HSE06@PBE gives Li8BaSrB4O12 (Cmmm) a calculated smallest direct gap of 5.734 eV.
PBEsol gives Ba2BiNbO6 (P4/mmm) a density of 7.135 g/cm³, an average nearest-neighbor distance of 2.246 Å, a unit-cell edge length a of 4.279 Å, a cell length c of 8.547 Å and a mean bond length between the Ba site and its 12 nearest neighbours of 3.027 Å.
SevenNet-0 (machine-learned potential) gives HfZrTiN3 (P3m1) (+1.5% biaxial strain in the (0001) plane) a volume per atom of 11.3 Å^3/atom.
r²SCAN predicts that Ni2CrGa3O8 (P1) has a magnetic moment per atom of 0.00 μ_B/atom.
PW91 gives EuCdZnP2 (P3m1) (remark: doubtful) a D(E) averaged from about 0.2 eV below to about 0.2 eV above EF of 0.264 states/eV per atom and a spin polarisation near the Fermi level of 87.96 %.
HSE06@PBE gives barium calcium tungsten oxide (I4/m) a calculated band gap Eg of 4.75 eV. Experimentally, it has an optical gap of 3.6 eV (at room temperature, from the onset of optical absorption).
r²SCAN predicts that cubic double perovskite Sr2MnMoO6 (remark: doubtful: differences from other cells or methods may come from unequal k-meshes, smearings or other settings) has a maximum local spin moment of 3.647 μ_B. In the lab, Sr2MnMoO6 (P21/c) shows an ordered moment of 4.17 μB (for Mn, 1.8 K, neutron powder diffraction).
r²SCAN gives PdPb2 (I4/mcm) (ε_[001] = -3%, uniaxial) a volume per atom of 23.4 Å^3/atom. In the lab, unstrained PdPb2 (I4/mcm) shows a volume of 22.95 Å³/atom (diffraction).